Simulation summary

At the HISS level, the (10-10) surface of MgSe2Sr [R-3m, rhombohedral] (9.5 Å thick layer) (remark: doubtful: the cells may differ in a second way, such as a distortion that only some of them made, so their differences needn't come from the stated change) shows a calculated band gap of 2.01 eV.

According to HSE12s, the (010) surface of Co4Ni [Immm, orthorhombic] (5.2 Å thick layer) has a calculated band gap of 0.00 eV.

According to LDA, Cs4RhO4 [C2/m] has a calculated band gap of 0.26 eV.

According to HSEsol, the (110) surface of RuTa3W2 [P4/mmm, tetragonal] (4.5 Å thick layer) has a calculated band gap of 0.00 eV.

According to LDA, NV4 [Pm-3m, cubic] has a calculated band gap of 0.00 eV.

At the PBEsol level, Mg2Pb10SSe6Te5 [I4mm, tetragonal] (remark: doubtful: the gap is so narrow that the bands may be crossed or inverted) shows a calculated band gap of 0.02 eV.

According to GW (G0W0@r2SCAN), ordered Zr0.5Ti0.5O2 [P-421m, tetragonal] has a calculated band gap of 3.94 eV. In the lab, Zr0.5Ti0.5O2 (alloy, Pbcn) shows a band gap of 3.65 eV (diffuse reflectance at room temperature).

According to LDA, dimagnesium silicate (Mg2SiO4) [Fddd, orthorhombic] has a calculated band gap of 4.14 eV. Measurements on Mg2SiO4 (forsterite, Pnma) find a band gap of 8.7 eV (300 K, normal-incidence specular reflectance).

At the HSE06 level, the (10-11) surface of Cd2RaSb2 [P-3m1, trigonal] (11.1 Å thick layer) shows a calculated band gap of 1.01 eV.

At the HSE06 level, BiCaO3 [R-3, rhombohedral] shows a calculated band gap of 1.81 eV.

According to HSEsol, the (010) surface of GaNi4Ta [C2/m, monoclinic] (11.7 Å thick layer) has a calculated band gap of 0.00 eV.

According to HSE03, the (101) surface of Ir2Ta [I41/amd, tetragonal] (7.7 Å thick layer) has a calculated band gap of 0.00 eV.

At the HSE06 level, the (101) surface of La3Zn2 [I4/mmm, tetragonal] (11.0 Å thick layer) shows a calculated band gap of 0.00 eV.

At the r2SCAN level, CuGaIrZr [F-43m, cubic] shows a calculated band gap of 0.00 eV.

At the HSE06 level, the (001) surface of VW2 [I4/mmm, tetragonal] (4.6 Å thick layer) shows a calculated band gap of 0.00 eV.

At the HSE06 level, the (10-10) surface of AuPt2Y3Zn3 [P-62m, hexagonal] (18.9 Å thick layer) shows a calculated band gap of 0.00 eV.

At the HSE12 level, the (001) surface of perovskite yttrium orthoscandate (10.8 Å thick layer) shows a calculated band gap of 5.29 eV. Experiment gives YScO3 (phase not stated) a band gap of 5.8 eV (film, co-sputtered on Ge).

According to r2SCAN, the (110) surface of inverse Heusler Mn2CoGa [F-43m] (6.0 Å film) has a calculated band gap of 0.00 eV. In the lab, bulk Mn2CoGa (F-43m) shows a band gap of 0 eV (metallic, no gap).

According to HSE06, the (001) surface of ScZr8 [I4/mmm, tetragonal] (6.6 Å thick layer) has a calculated band gap of 0.00 eV.

According to PBE0, Cs4SSe4Te [Cm, monoclinic] has a calculated band gap of 2.57 eV.

According to r2SCAN, the (11-20) surface of CoNi2Cu [R-3m] (3.7 Å film) has a calculated band gap of 0.00 eV.

At the HSE06 level, a two-dimensional crystal of Br4CrLi [P2/m, monoclinic] (2L) shows a calculated band gap of 2.34 eV.

According to r2SCAN, Ta2Ni2GeSi [Pmc21] has a calculated band gap of 0.00 eV.

At the HSE06 level, the (001) surface of Nb4InTe4Se4 [F-43m] (16.5 Å film) shows a calculated band gap of 0.00 eV.